{"compound": "TiZrSr2O6", "space_group": "P4mm, tetragonal", "method": "DFT (LDA)", "average volume per atom [Å^3/atom]": 12.7}
{"compound": "Al2YLaO6", "space_group": "I-42m, tetragonal", "system": "at 1.5 GPa", "method": "MACE-MPA-0 (machine-learned potential)", "average volume per atom [Å^3/atom]": 10.7}
{"compound": "CeS (cerium monosulfide)", "space_group": "Fm-3m, cubic", "method": "MS2", "average volume per atom [Å^3/atom]": 22.5, "experimental value": "volume = 24.11 Å³/atom (diffraction)"}
{"compound": "Al2PSb", "space_group": "P4/mmm, tetragonal", "method": "DFT-PBE", "average volume per atom [Å^3/atom]": 20.5}